DFT results

| Crystal | Space group | Case | Theory | Remark | Formation energy [eV/atom] | observed |
|---|---|---|---|---|---|---|
| Ge2Sc2Se5 | P-3m1 | - | r2SCAN+rVV10 | - | -1.12 | - |
| Cd2PI | P3m1 | - | PET-MAD-S 1.6 (machine-learned potential) | - | -0.38 | - |
| CsRbSnBr4Cl2 | I-4m2 | - | PBE | - | -1.41 | - |
| BaSrO4 | Pmn21 | - | r²SCAN | doubtful: it includes the strain energy of another functional's geometry | -2.02 | - |
| SiC | P63/mmc | - | PBEsol | - | 0.46 | SiC (cubic, beta, F-43m): formation enthalpy = -65.3 kJ/mol (298.15 K) |
| chalcopyrite ZnSnP2 | - | - | PBEsol | - | -0.19 | formation enthalpy = -86.6 kJ/mol |
| TaSnSe4 | P2/m | two-dimensional (2D) nanosheet, layer number N = 1 | LDA | doubtful: it includes the strain energy of another functional's geometry | -0.46 | - |
| Li2AuGa | F-43m | - | PET-OMat-S (machine-learned potential) | - | -0.53 | - |
| Ba2ZrTiO6 | Fm-3m | - | PBEsol | - | -3.30 | - |
| 4H-SnS2 | P63mc | - | SevenNet-0+D3(BJ) (machine-learned potential) | - | -0.54 | SnS2 (P-3m1): formation enthalpy = -153 kJ/mol |
| Ga2GeSiO7 | Cm | - | r²SCAN | - | -2.21 | - |
| alpha-LiAlO2 | - | - | PBEsol | doubtful: it includes the strain energy of another functional's geometry | -2.83 | LiAlO2 (P41212): formation enthalpy = -1190 kJ/mol (298 K, Kubaschewski's thermochemical tables) |
| PdSe2 | Pa-3 | - | rev-vdW-DF2 | doubtful: it includes the strain energy of another functional's geometry | -0.25 | - |
| Pb3Sn2S5 | C2/m | - | r²SCAN | - | -0.56 | - |
| Sr2SnBiP2 | P4mm | - | MACE-MPA-0 (machine-learned potential) | - | -0.71 | - |
| Pt2NiCu9 | P4/mmm | - | MACE-MPA-0 (machine-learned potential) | - | -0.09 | - |
| rock-salt TiN | - | - | PBEsol | - | -1.96 | formation enthalpy = -336.6 kJ/mol, or -1.744 eV/atom (face-centred cubic, 298 K) |
| CdZrO3 | R32 | - | PBEsol | - | -2.49 | - |
| Ta2NbCo9 | P-3m1 | - | PBE | - | -0.22 | - |
| Ga4Al4Sb7As | R3m | - | PBEsol | - | -0.13 | - |
| Ca2Y2CAs2 | P-6m2 | - | PBE | doubtful: it includes the strain energy of another functional's geometry | -0.65 | - |
| beta-NaFeO2-type MgSiN2 | - | - | PET-OMAD-S (machine-learned potential) | - | -1.31 | - |
| ScInN2 | P4/mmm | - | LDA | - | -1.30 | - |
| W4FeCoB4 | C2/m | - | PBE | - | -0.44 | - |
| CuSnO2 | P4mm | - | r²SCAN | doubtful: it includes the strain energy of another functional's geometry | -0.87 | - |
| Hf3Mo2WC3N3 | P31m | - | MACE-MPA-0 (machine-learned potential) | - | -0.56 | - |
| Na2LiRh3O6 | C2/m | - | PBE | - | -1.14 | - |
| YZrCl2 | R3m | sheet, 1 layer | PBE+D3(BJ) | - | -1.39 | - |
| MgGe2O5 | Pc | - | SevenNet-0 (machine-learned potential) | - | -1.91 | - |
| YScTaNbO8 | P2 | - | r²SCAN | doubtful: it includes the strain energy of another functional's geometry | -3.48 | - |
| Na3ClI2 | P-3m1 | - | PBE | - | -1.52 | - |
| In4Sb2AsP | P-42m | - | PET-OMat-S (machine-learned potential) | - | -0.14 | - |